Simulation summary

With DFT-PBE, we obtain for Nb (Im-3m) (at 6 GPa) a volume per atom of 17.5 Å³/atom. As measured, Nb (Im-3m) at ambient pressure has a volume of 18.56 Å³/atom (diffraction).
Calculations on RuO₂ (P4₂/mnm) with PET-OMAD-S (machine-learned potential) yield a volume per atom of 10.3 Å³/atom. Experiment gives it a volume of 10.45 Å³/atom (diffraction).
Calculations on VMoCSi (P3m1) with DFT-PBEsol yield a volume per atom of 11.7 Å³/atom.
With DFT-PBE, we obtain for CaMg3O4 (Pm-3m) a volume per atom of 11.0 Å³/atom.
With DFT-PBEsol, we obtain for Na₃ScIn₂S₆ (C2/m) a volume per atom of 20.5 Å³/atom.
With DFT-r2SCAN, we obtain for TaZn₂ (Fd3̄m) a volume per atom of 14.5 Å³/atom.
Calculations on α-BeO (at a pressure of 10 GPa) with PET-OMat-S (machine-learned potential) yield a volume per atom of 6.7 Å³/atom. Experimentally, BeO (P63mc) at ambient pressure has a volume of 6.90 Å³/atom (diffraction).
Calculations on A15 V₃Au (Pm3̄n) with PET-OMAD-S (machine-learned potential) yield a volume per atom of 13.9 Å³/atom. When V3Au (Pm-3m) is measured, the volume is 15.57 Å³/atom (diffraction).